| compound | space group | case | experiment | theory | remark | result |
|---|---|---|---|---|---|---|
| Hf2TiO6 | P42/mnm | (001) surface, 9.4 Å film | - | HISS | - | EA 1.48 eV |
| Pt<sub>8</sub>Pd | #139 | (110) facet, t<sub>film</sub> = 17.6 Å | - | r2SCAN | - | avg. NN distance r<sub>NN</sub> 2.756 Å; film thickness (nucleus to nucleus) 15.61 Å; minimum distance between any two atoms 2.734 Å |
| Pt4CuAl7 | R3m | - | - | r2SCAN | - | density of states N(E) averaged over approximately E<sub>F</sub> ± 0.4 eV 0.371 states/eV per atom |
| Sn3SeTe2 | P-3m1 | (11-20) surface, 8.7 Å film | - | r2SCAN | - | ionisation energy 4.69 eV |
| VNbO4 | Pbcn | (010) surface, 17.2 Å film | - | WC | doubtful: it includes the strain energy of another functional's geometry | surface energy per unit area 1.82 J/m2 |
| Sr<sub>4</sub>PdZn<sub>3</sub> | #25 | gallium substitutional on zinc (site 3 of 3), sublattice concentration 1/12 | - | HSE06 | - | density of states N(E) averaged over approximately E<sub>F</sub> ± 0.4 eV 0.577 states/eV per atom |
| TaNiGe | Pnma | (100) surface, 12.4 Å film | - | SevenNet-0 (machine-learned potential) | - | surface energy per unit area 2.14 J/m2 |
| rock-salt cadmium selenide | - | sodium substitutional on cadmium, sublattice concentration 1/16 | - | r2SCAN | - | unit cell dimension a 5.694 Å; relative change in mean atomic volume 0.444 % |
| Hf3Pd2Al7 | C2/m | neutral Pd-on-Hf antisite (20-fold site), 36-atom cell | - | OFR2 | - | density of states N(E) averaged over approximately E<sub>F</sub> ± 0.4 eV 0.383 states/eV per atom |
| V<sub>8</sub>N | #136 | (100) facet, t<sub>film</sub> = 8.6 Å | - | r2SCAN | - | avg. NN distance r<sub>NN</sub> 2.200 Å; film thickness (nucleus to nucleus) 7.137 Å; minimum distance between any two atoms 1.873 Å |
| VSe<sub>2</sub>H | #160 | two-dimensional structure, 2-layer stack | - | rVV10 | - | cleavage energy 0.47 J/m2 |
| Zr<sub>3</sub>TaSe<sub>7</sub>Te | #8 | two-dimensional structure, 1L nanosheet | - | LDA | - | density of states N(E) averaged over approximately E<sub>F</sub> ± 0.2 eV 0.379 states/eV per atom |
| Ba<sub>4</sub>Mg<sub>3</sub>Ag | #123 | - | - | r2SCAN | - | unit cell dimension a 4.295 Å; lattice parameter c 17.27 Å; ρ<sub>calc</sub> 3.806 g/cm³; avg. NN distance r<sub>NN</sub> 3.700 Å; minimum distance between any two atoms 3.607 Å |
| NbGa | #141 | (001) facet, t<sub>film</sub> = 19.7 Å | - | r2SCAN | - | WF 4.02 eV |
| ordered LaIr<sub>2</sub>Sb<sub>0.5</sub>As<sub>1.5</sub> | #115 | neutral iridium vacancy (site 2 of 3), pure-element reservoirs, 30-atom supercell | - | MS0 | doubtful: it includes the strain energy of another functional's geometry | energy of formation 0.31 eV |
| CsNa<sub>2</sub>H<sub>2</sub>F | #71 | - | - | GW (G0W0@r2SCAN) | - | calculated widest band gap in the vicinity of the Fermi level 5.276 eV; calculated HOMO-LUMO energy gap ΔE<sub>HL</sub> 5.276 eV |
| ordered Mg<sub>0.5</sub>Zn<sub>0.5</sub>Ga<sub>3</sub> | #123 | neutral interstitial hydrogen atom, supercell size: 32 atoms | - | HSEsol | - | density of states N(E) averaged over approximately E<sub>F</sub> ± 0.4 eV 0.306 states/eV per atom |
| strontium orthostannate | #64 | scandium substitutional on tin, with 25% scandium | undoped Sr2SnO4 (Cmce): optical gap = 4.6 eV (roughly, at an unstated temperature, by optical absorption) | r2SCAN+D3(BJ)-ATM | - | calculated widest band gap in the vicinity of the Fermi level 4.080 eV; calculated HOMO-LUMO energy gap ΔE<sub>HL</sub> 0.000 eV |
| Sc<sub>2</sub>Ru<sub>3</sub>Al | #65 | - | - | r2SCAN | - | atomic volume 15.3 Å3/atom |
| CdSn<sub>2</sub>As<sub>2</sub> | #166 | (11-20) facet, t<sub>film</sub> = 6.1 Å | - | r2SCAN | - | avg. NN distance r<sub>NN</sub> 2.688 Å; film thickness (nucleus to nucleus) 3.934 Å; minimum distance between any two atoms 2.665 Å |
| Zr<sub>2</sub>CoZn | #123 | - | - | r2SCAN | - | unit cell dimension a 3.254 Å; lattice parameter c 6.592 Å |
| ordered Sc<sub>0.4</sub>In<sub>0.2</sub>Al<sub>0.4</sub>N | #44 | - | - | PBEsol | without LO-TO splitting | highest phonon wavenumber at q = 0 (without LO–TO splitting) 690 cm-1 |
| Sc<sub>3</sub>Ir<sub>2</sub>In<sub>3</sub> | - | thin film exposing the (10-10) face, around 13 Å in thickness, indices relative to the ordered structure's axes, outermost Sc exchanged for Hf | - | PBEsol | - | avg. NN distance r<sub>NN</sub> 2.719 Å; thickness d from the bottommost to the topmost atom 11.42 Å; substituent–host nearest-neighbor distance in the film 2.544 Å |
| Pd<sub>2</sub>PtCu<sub>2</sub> | #6 | - | - | PET-OMat-S (machine-learned potential) | - | bulk elastic modulus 170 GPa |
| Cd<sub>2</sub>HgSSe<sub>2</sub> | #156 | - | - | HSE06 | - | calculated widest band gap in the vicinity of the Fermi level 0.865 eV; calculated HOMO-LUMO energy gap ΔE<sub>HL</sub> 0.865 eV |
| WPt<sub>6</sub>In | #123 | neutral platinum-on-tungsten antisite defect, pure-element reservoirs, 32-atom supercell | - | SevenNet-l3i5 (machine-learned potential) | - | energy of formation 0.89 eV |
| Sc<sub>4</sub>HfAl<sub>2</sub> | #166 | (0001) facet, t<sub>film</sub> = 21.8 Å | - | HSE06 | doubtful: it includes the strain energy of another functional's geometry | surface energy per unit area 1.30 J/m2 |
| ordered InP<sub>0.8</sub>Sb<sub>0.2</sub> | #44 | (100) facet, t<sub>film</sub> = 8.5 Å | - | mTASK | - | ionisation energy 5.21 eV |
| Sr2Ca4La | P3m1 | (11-20) surface, 5.8 Å film | - | PBEsol | - | surface energy per unit area 0.53 J/m2 |
| Zr<sub>2</sub>Ni<sub>2</sub>Sn | #136 | (100) facet, t<sub>film</sub> = 14.0 Å | - | r2SCAN | - | WF 3.62 eV |
| Mg10LaPd2 | P-1 | neutral H interstitial, 26-atom cell | - | HSE06 | - | density of states N(E) averaged over approximately E<sub>F</sub> ± 0.4 eV 0.404 states/eV per atom |
| calcium metagermanate perovskite | #62 | (001) facet, t<sub>film</sub> = 5.3 Å | - | MACE-MPA-0 (machine-learned potential) | doubtful | surface energy per unit area 0.82 J/m2 |